DFT results

compound & space group & lab value & functional & result \\
\hline
germanium monohydride (GeH) & P6₃/mmc & - & r2SCAN, averaged at 300 K & average effective mass of holes 0.43 m₀ \\
Ag₂MnCl₄ & Cmmm & - & r2SCAN+U+rVV10, averaged at 300 K & average effective mass of holes 0.80 m₀ \\
CaHgO₂ & R3̄m & - & r2SCAN, averaged at 300 K & average effective mass of holes 1.55 m₀ \\
LaCd₂I₇ & C2/m & - & a calculation of effective masses (r2SCAN on HSE06+D3's structure, without spin-orbit coupling) & average effective mass of holes 2.14 m₀; conduction-band density of states effective mass 0.95 m₀; electron effective mass in the lightest direction 0.70 m₀; electron effective mass in the heaviest direction 6.86 m₀; energy separation to the next conduction band at the CBM 0.19 eV; hole density-of-states effective mass 3.85 m₀ \\
lanthanum indate (LaInO₃) & R3c & - & a calculation of effective masses (r2SCAN on HSE06's structure, without spin-orbit coupling) & average effective mass of holes 3.31 m₀; conduction-band density of states effective mass 0.48 m₀; electron effective mass in the lightest direction 0.39 m₀; electron effective mass in the heaviest direction 0.55 m₀; energy separation to the next conduction band at the CBM 1.43 eV; hole density-of-states effective mass 11.82 m₀ \\
PbY₂I₂ & P3̄m1 & - & r2SCAN+rVV10, averaged at 300 K & average effective mass of holes 0.78 m₀ \\
hafnium germanate (HfGeO₄) & I4₁/a & - & r2SCAN, averaged at 300 K & average effective mass of holes 3.31 m₀ \\
beta-copper(I) iodide & P3̄m1 & CuI (F-43m): electron mass = 0.3 m_e (from emission band temperature shift, exciton-electron collision emission); CuI (γ, F-43m): hole mass = 1.4 m_e & a calculation of effective masses (r2SCAN on HSE06+D3's structure, without spin-orbit coupling) & average effective mass of holes 2.07 m₀; conduction-band density of states effective mass 0.24 m₀; electron effective mass in the lightest direction 0.19 m₀; electron effective mass in the heaviest direction 0.29 m₀; energy separation to the next conduction band at the CBM 1.16 eV; hole density-of-states effective mass 3.57 m₀ \\
GaBN₂ & R3̄m & - & r2SCAN, averaged at 300 K & average effective mass of holes 0.774 m₀ \\
barium diselenide (BaSe₂) & C2/c & - & r2SCAN+rVV10, averaged at 300 K & average effective mass of holes 1.62 m₀ \\
Mg₆SbAsN₂ & P4/mmm & - & a calculation of effective masses (r2SCAN on HSE06's structure, without spin-orbit coupling) & average effective mass of holes 0.44 m₀; conduction-band density of states effective mass 0.46 m₀; electron effective mass in the heaviest direction 0.28 m₀; energy separation to the next conduction band at the CBM 1.25 eV; hole density-of-states effective mass 0.96 m₀; hole effective mass in the lightest direction 0.36 m₀ \\
rocksaline MgWN₂ & - & - & r2SCAN, averaged at 300 K & average effective mass of holes 0.39 m₀ \\
TlFeF4 & P4/mmm & - & r2SCAN, averaged at 300 K & average effective mass of holes 3.60 m₀ \\
antimonyl iodide (SbOI) & P4/nmm & - & r2SCAN+D4, averaged at 300 K & average effective mass of holes 0.82 m₀ \\
BaSnS2 & P21/c & - & r2SCAN+rVV10, averaged at 300 K & average effective mass of holes 0.66 m₀ \\
GeSb₂Se₄ & R3̄m & - & r2SCAN+rVV10, averaged at 300 K & average effective mass of holes 0.22 m₀ \\
PbLaSbO₆ & P312 & - & a calculation of effective masses (r2SCAN on HSE06's structure, without spin-orbit coupling) & average effective mass of holes 4.82 m₀; conduction-band density of states effective mass 0.52 m₀; electron effective mass in the lightest direction 0.50 m₀; electron effective mass in the heaviest direction 0.63 m₀; energy separation to the next conduction band at the CBM 2.35 eV; hole density-of-states effective mass 13.28 m₀ \\
Si₁₂O₂₃ & P2₁ & - & r2SCAN, averaged at 300 K & average effective mass of holes 0.88 m₀ \\
indium monoselenide (InSe) & R3̄m & InSe (gamma-rhombohedral, R3m): hole mass = 0.17 m_e (along c, quoted measured value from earlier work) & r2SCAN+rVV10, averaged at 300 K & average effective mass of holes 0.30 m₀ \\
antimony tribromide (SbBr₃) & P6₃ & - & r2SCAN+D3, averaged at 300 K & average effective mass of holes 3.676 m₀ \\
TlSeH & Cmc2₁ & - & r2SCAN, averaged at 300 K & average effective mass of holes 0.88 m₀ \\
K2CuVSe4 & Fddd & - & r2SCAN, averaged at 300 K & average effective mass of holes 1.177 m₀ \\
sodium monophosphide (NaP) & P2₁2₁2₁ & - & r2SCAN, averaged at 300 K & average effective mass of holes 0.87 m₀ \\
hafnium diselenide (HfSe₂) & R3̄m & - & a calculation of effective masses (r2SCAN on HSE06+D3's structure, without spin-orbit coupling) & average effective mass of holes 0.47 m₀; conduction-band density of states effective mass 1.15 m₀; electron effective mass in the lightest direction 0.31 m₀; electron effective mass in the heaviest direction 0.60 m₀; energy separation to the next conduction band at the CBM 3.17 eV; hole density-of-states effective mass 1.29 m₀ \\